Simulation summary

| Crystal | Symmetry | Case | Theory | Result | lab value |
|---|---|---|---|---|---|
| LiBeP | F-43m | (110)-oriented surface | r2SCAN+rVV10 | surface energy 0.72 J/m2 | - |
| SrAs | P-62m | - | r2SCAN+rVV10 | bulk modulus 45 GPa | - |
| ZnZr2WO8 | P-1 | - | r2SCAN | density 6.77 g/cm³; energy above competing phases 98 meV/atom; cohesive energy 6.47 eV/atom | - |
| Ag2CdSiS4 | I-42m | - | r2SCAN | volume 22.3 Å³/atom | - |
| PbSn2GeTe4 | R3m | - | HSE06 | theoretical least direct gap 0.69 eV | - |
| HgHfB2O6 | R-3 | temperature: 300 | Boltzmann equation in PET-MAD, on a structure that the potential relaxed and DFT didn't | mean lattice thermal conductivity at 300 K by the Boltzmann equation in a learned potential 3.86 W/(m K); lattice thermal conductivity in its best direction at 300 K by the Boltzmann equation in a learned potential 4.24 W/(m K); lattice thermal conductivity in its worst direction at 300 K by the Boltzmann equation in a learned potential 3.12 W/(m K); ratio of the best direction's lattice thermal conductivity to the worst's at 300 K by the Boltzmann equation in a learned potential 1.36; mean lattice thermal conductivity with one isotope of each element at 300 K by the Boltzmann equation in a learned potential 3.92 W/(m K); mean width of the phonons, as a share of their frequency, at 300 K by the Boltzmann equation in a learned potential 2.12 % | - |
| Be4B6O12S | R3c | - | r2SCAN | energy of formation -2.52 eV/atom | - |
| Zn3Ru8Te19 | Cmc21 | - | HSE06 | theoretical least direct gap 1.34 eV | - |
| MoOs6 | P63/m | - | r2SCAN | theoretical band gap 0.00 eV | - |
| ZrPdSn | F-43m | - | r2SCAN with the gap of HSE06, with independent particles | film's extinction coefficient k at 365 nm 3.00; film's refractive index n at 365 nm 3.29 | - |
| Cs2Pd3SnSe6 | R-3m | - | r2SCAN+rVV10 | density 5.78 g/cm³; energy above competing phases -29 meV/atom; cohesive energy 3.66 eV/atom | - |
| Mg6Zn2NiO9 | P-3m1 | (10-16)-oriented surface | r2SCAN | ionization energy 4.15 eV | - |
| Mo4ReN3 | P3m1 | - | r2SCAN, with independent particles | film's extinction coefficient k at 365 nm 2.93; film's refractive index n at 365 nm 3.96 | - |
| CuScS2 | P3m1 | - | r2SCANh | net moment 0.00 μB/atom | - |
| Cd2Se3S | Pc | - | r2SCAN+rVV10 | lattice thermal conductivity in its best direction at 300 K by the Boltzmann equation in r2SCAN 1.67 W/(m K) | - |
| TiVMoB6 | P6mm | - | linear response in r2SCAN | electron-phonon coupling λ 0.51 | - |
| Ba3As | C2/m | (001)-oriented surface | r2SCAN+rVV10 | surface energy 0.33 J/m2 | - |
| Li3Pb2Lu3Te8 | R-3m | - | r2SCAN+rVV10 | net moment 0.00 μB/atom | - |
| ScZr4B6C2 | R-3m | - | r2SCAN | theoretical band gap 0.00 eV | - |
| NaCuO | I4/mmm | - | r2SCAN+U | volume 14.9 Å³/atom | volume = 15.27 Å³/atom (diffraction) |
| Zr5Ti2N6H2 | R-3m | - | r2SCAN | net moment 0.00 μB/atom | - |
| Li2Mg2S3 | Imm2 | - | HSE06+D3 | energy of formation -1.54 eV/atom | - |
| HfW2O8 | P-31c | - | HSE06 | theoretical band gap 5.05 eV | - |
| Ti3Ru3AsP2 | Pnma | (101)-oriented surface | r2SCAN+rVV10 | surface energy 2.27 J/m2 | - |